| formula | symmetry | case | functional | remark | result | expt. |
|---|---|---|---|---|---|---|
| In4P3Sb | Amm2 | uniaxial [010] strain of +2.4% | LDA | - | average volume per atom 27 Å³/atom | - |
| TiWNi3Al3 | R3m | +1.2% shear strain between [11-20] and [0001] | PBEsol | - | average distance from each atom to its closest neighbor 2.463 angstrom; shortest bond length from Al to its first coordination sphere 2.497 angstrom; maximum distance from Al to its first-shell neighbors 2.954 angstrom | - |
| wurtzite MgO | - | - | HSEsol | - | calculated minimum direct energy gap 4.990 eV | MgO (magnesia, Fm-3m): band gap = 7.8 eV |
| B2NP | P-3m1 | - | rVV10 | - | formation energy from the elements -0.2 eV per atom | - |
| GeSi5 | P3m1 | (0001) in-plane biaxial strain of +0.75% | LDA (VWN) | - | calculated minimum direct energy gap 1.202 eV | - |
| chromium cobalt boride (Cr3Co4B7) | Cmcm | - | PBE | - | a 2.935 angstrom; lattice parameter b 17.84 angstrom; length of lattice vector c 8.876 angstrom | - |
| Co2NiSi6 | Immm | - | PET-OMAD-S (machine-learned potential) | - | average volume per atom 13 Å³/atom | - |
| Co2Ni3Cu3 | P4mm | +2% biaxial strain in the (110) plane, other dimensions held | EAM (force field) | - | strain energy E_s 8.391 meV atom⁻¹; avg. in-plane stress (+ = tension) 5.622 GPa | - |
| BiCuSeO | P4/nmm | uniaxial [100] strain of +1.6% | PBE | - | strain energy E_s 1.141 meV atom⁻¹ | - |
| Sn2GeS3 | P-3m1 | - | AM05 | without LO-TO splitting | top zone-centre optical mode 239 1/cm | - |
| titanium platinum silicide (TiPt3Si4) | Pm | under 3 GPa | PBE | - | a 5.561 angstrom; lattice parameter b 3.543 angstrom; length of lattice vector c 6.182 angstrom; density ρ 10.16 g/cm3; average distance from each atom to its closest neighbor 2.455 angstrom; shortest bond length from Pt to its first coordination sphere 2.412 angstrom | - |
| cadmium iron telluride (CdFeTe2) | P-4m2 | ε_biax = +3% in the (001) plane, all other strains zero | PBE | doubtful | DOS near E_F (about ±0.4 eV) 0.701 states/eV per atom; strain energy E_s 13.55 meV atom⁻¹ | - |
| indium gallium phosphide (In2GaP3) | Imm2 | -2.4% strain along the [001] axis, no transverse cell relaxation | r2SCAN | without LO-TO splitting | top zone-centre optical mode 377 1/cm | - |
| rutile GeO2 | P42/mnm | - | revTPSS | - | average volume per atom 9 Å³/atom | volume = 9.23 Å³/atom (diffraction) |
| gallium aluminum nitride (Ga2AlN3) | Cm | - | PBE+D3(BJ) | doubtful: it includes the strain energy of another functional's geometry | ΔE relative to the Imm2 configuration 2.897 meV atom⁻¹ | - |
| TaNbO5 | Pm | - | LDA | doubtful | conduction-band effective mass 0.69 mₑ | - |
| potassium sodium nickel fluoride (KNaNiF4) | Fmm2 | under 7.5 GPa | r2SCAN | - | maximum local spin moment 1.691 μB | - |
| BaCaTi2O6 | P4/mmm | -0.5% uniaxial strain along [110] | PBEsol | doubtful | orientationally averaged effective hole mass (harmonic average) 1.178 mₑ | - |
| PdNi3Ge4 | Pm | at 10 GPa | PBEsol | - | average volume per atom 13 Å³/atom | - |
| L10 PdFe | - | FM ordering | PBEsol | - | average volume per atom 13 Å³/atom | - |
| TaSbSe5 | I4mm | - | PBEsol | - | formation energy from the elements 0.1 eV per atom | - |
| thorium carbide (ThC12) | Fm-3m | - | r2SCAN | - | DOS near E_F (about ±0.4 eV) 0.249 states/eV per atom | - |
| SnSiS2Se2 | - | 2D form, with the lattice vectors of SnGeS2Se2 | HSE06 | doubtful | electron affinity χ 5.8 eV | - |
| L12 TaIr3 | Pm-3m | - | PBE | - | density ρ 20.84 g/cm3; average distance from each atom to its closest neighbor 2.774 angstrom; a 3.923 angstrom; mean distance d_avg of the 12 nearest atoms from the Ta site 2.774 angstrom | density = 20.6 g/cm³ (approximate), a = 3.886 Å (diffraction) |